First-principles data

According to PBEsol+DMFT at 600 K with a fixed double counting, LiTiVC14S4 in P1 (double counting: fixed, bands: pbesol, kelvin: 600) has a magnetic ions' share of the states at the poorer edge of the gap by DMFT, taken as 0 if there is no gap or a wide band sets it of 0.00 %.
At the DFT-r2SCAN level, tetragonal calcium palladium silicide CaPd4Si2(100) surface in P4_2/mnm, no. 136 shows a surface energy of 1.4 J/m².
According to DFT-r2SCAN, cubic cobalt gallium boride Co21Ga2B6 in Fm-3m, no. 225 has a magnetic moment of 0.9 μB per atom.
According to r2SCAN+rVV10, orthorhombic tungsten nickel phosphide WNi3P5 in Pmn2_1, no. 31 has a volume of 13 Å³ per atom.
According to r2SCAN+rVV10, HfC2O5 in P1 has a magnetic moment of 0.0 μB per atom.
At the r2SCAN+rVV10 level, trigonal Sb2SiTe5 in P-3, no. 147 shows a magnetic moment of 0.0 μB per atom.
According to r2SCAN+DMFT at 600 K with J = 0.2 eV, tetragonal lithium chromium nitride LiCrN2 in I-42d, no. 122 (j: 0.2, double counting: following, bands: r2scan, kelvin: 600) has a magnetic ions' share of the states at the poorer edge of the gap by DMFT, taken as 0 if there is no gap or a wide band sets it of 0.00 %.
Measurements on NbPO5 (P4/n) find a volume of 11.97 Å³/atom (298 K, diffraction). At the DFT-r2SCAN level, orthorhombic NbPO5 (niobyl phosphate) in Ima2, no. 46 shows a volume of 11 Å³ per atom.
According to DFT-r2SCAN, tetragonal strontium silver oxide SrAg2O2 in I4_1/amd, no. 141 has a Young's modulus of 48 GPa.
According to r2SCAN+U, Mg3V4(PO4)6 in P-1 has a shear modulus of 69 GPa and a Young's modulus of 177 GPa.
According to r2SCAN+U, Fe3O2F5 in Cc has a magnetic moment of 0.0 μB per atom.
According to DFT-r2SCAN, monoclinic intermetallic Cu2TaAl in P2_1, no. 4 has a computed band gap of 0.0 eV.
According to r2SCAN+DMFT at 600 K with a fixed double counting, paramagnetic, 2H-vanadium(IV) selenide (double counting: fixed, bands: r2scan, kelvin: 600) has a paramagnet's largest lasting local moment along one axis by DMFT of 0.59 μB and a largest instantaneous local moment along one axis by DMFT of 1.84 μB.
At the r2SCAN+rVV10 level, triclinic bismuth tungsten telluride Bi2WTe5 in P-1, no. 2 shows a formation energy of -0.2 eV per atom.
At the r2SCAN+rVV10 level, orthorhombic NiAuO2(NO3) in Cmme, no. 67 shows a density of 5.86 g/cm³, an energy above competing phases of 130 meV/atom and a cohesive energy of 3.88 eV/atom.
According to r2SCAN fit to orders, Monte Carlo, tetragonal TlCuFe2Se2S2 in I-4m2, no. 119 (transition: Néel) has a Néel temperature by the fit to orders of 767 K.
According to r2SCAN+rVV10, triclinic magnesium tin antimonide MgSn2Sb2 in P1, no. 1 has a magnetic moment of 0.0 μB per atom.
According to DFT-r2SCAN, triclinic magnesium scandium tungsten telluride MgSc2WTe6 in P-1, no. 2 has a magnetic moment of 0.0 μB per atom.
According to r2SCAN+rVV10, trigonal copper cobalt chromium telluride CuCoCr2Te6 in P3m1, no. 156 has a volume of 24 Å³ per atom.
According to r2SCAN+rVV10, ZnSc2TeO6 in Pnma (no spin) has a formation energy of -2.6 eV per atom.
In the lab, Ni2SiO4 (Pnma) shows a density of 4.917 g/cm³ (olivine, 298 K, X-ray diffraction). According to DFT-r2SCAN, orthorhombic Ni2SiO4 (dinickel orthosilicate) in Pnma, no. 62 has a density of 4.95 g/cm³, an energy above competing phases of 6 meV/atom and a cohesive energy of 5.58 eV/atom.
At the DFT-r2SCAN level, trigonal barium magnesium indium nitride BaMg2In2N4 in P-3m1, no. 164 shows a density of 5.65 g/cm³, an energy above competing phases of 87 meV/atom and a cohesive energy of 3.79 eV/atom.
At the r2SCAN+U level, monoclinic lutetium titanium oxide LuTiO3 in Cc, no. 9 shows a shear modulus of 82 GPa and a Young's modulus of 212 GPa.
According to r2SCAN+rVV10, cubic francium telluride Fr8Te3 in Pm-3m, no. 221 has a density of 4.81 g/cm³ and an energy above competing phases of 49 meV/atom.
At the DFT-PBEsol level, orthorhombic V7Tc7Ni3Al4B14 in Amm2, no. 38 shows a density of 7.12 g/cm³, an energy above competing phases of 17 meV/atom and a states at Fermi level of 0.48 per eV per atom.
At the DFT-r2SCAN level, CaPdN in P42/mmc shows a magnetic moment of 0.0 μB per atom.
According to r2SCAN+rVV10, Cs4ON10 in C2 has a magnetic moment of 0.0 μB per atom.
At the DFT-PBEsol level, rhombohedral chromium titanium nitride CrTiN2 in R-3m, no. 166 shows a density of 6.00 g/cm³, an energy above competing phases of 93 meV/atom and a states at Fermi level of 0.27 per eV per atom.
According to r2SCAN+rVV10, monoclinic Ge2S3F2 in P2, no. 3 has a volume of 21 Å³ per atom.
In the lab, AlPO4 (phase not stated) shows an optical gap of 8.1 eV. At the DFT-HSE06 level, monoclinic AlPO4 (aluminium orthophosphate) in P2_1/c, no. 14 shows a computed band gap of 7.5 eV.
At the DFT-r2SCAN level, triclinic calcium silver tungsten sulfide CaAg2WS4 in P-1, no. 2 shows a density of 5.65 g/cm³, an energy above competing phases of 42 meV/atom and a cohesive energy of 4.41 eV/atom.
According to r2SCAN+rVV10, CoGeS4 in P1 has a magnetisation of 0.00 T and a lead of parallel spins over the best other order of -5 meV per magnetic atom.